Computed values

BeCdGeS3O [P1] by PBEsol → static dielectric constant 10.0
Ba$_{2}$CN$_{2}$Br$_{2}$ [C2/m, no. 12], under biaxial strain of -1.5% in the (001) plane by r²SCAN+D4 → static dielectric constant 7.5
Na$_{2}$KPS$_{4}$ [I-42m, no. 121] by SG4 → static dielectric constant 8.6
sanmartinite (zinc tungsten oxide), +1.2% uniaxial deformation along [001] by PBEsol → static dielectric constant 19.5 [measured: unstrained ZnWO4 (P2/c): static permittivity 15 (microwave permittivity)]
K$_{2}$YO$_{6}$Cl [Fm-3m, no. 225] by r²SCAN+D3(BJ)-ATM → static dielectric constant 21.2
LaNbO4 [Cmc21] by r2SCAN → static dielectric constant 188.0 [measured: LaNbO4 (C2/c): static permittivity 20 (ceramic, microwave frequency)]
ordered Sn$_{0.5}$Si$_{1.5}$GeN$_{4}$ [Pm, no. 6] by PBEsol → static dielectric constant 10.5
K$_{2}$ZnO$_{2}$ [Ibam, no. 72] by r2SCAN → static dielectric constant 11.8
chalcopyrite copper aluminium disulphide, +3% uniaxial deformation along [001] by r2SCAN → static dielectric constant 8.0 [measured: unstrained CuAlS2 (I-42d): static permittivity 7]
SrHfSi2O7 [Cmcm] by r²SCAN+D3(BJ) → static dielectric constant 9.0
Cs$_{3}$F$_{2}$Br [P-3m1, no. 164], under biaxial strain of -4.5% in the (10-10) plane by PBEsol → static dielectric constant 8.8
ZnGa$_{4}$P$_{4}$S [R3m, no. 160] by r2SCAN → static dielectric constant 10.9
RaSrSTe [R3m, no. 160], uniaxial ε_[0001] = +3%, ε$_{⊥}$ = 0 by r2SCAN → static dielectric constant 12.8
ordered MgAl$_{0.5}$Ga$_{1.5}$O$_{4}$ [R-3m, no. 166] by PBEsol → static dielectric constant 9.8
SnGe$_{2}$S$_{6}$ [C2/c, no. 15] by PBEsol → static dielectric constant 10.5
MgInAlSe$_{4}$ [I-4, no. 82], under biaxial strain of +1% in the (110) plane by r2SCAN → static dielectric constant 8.2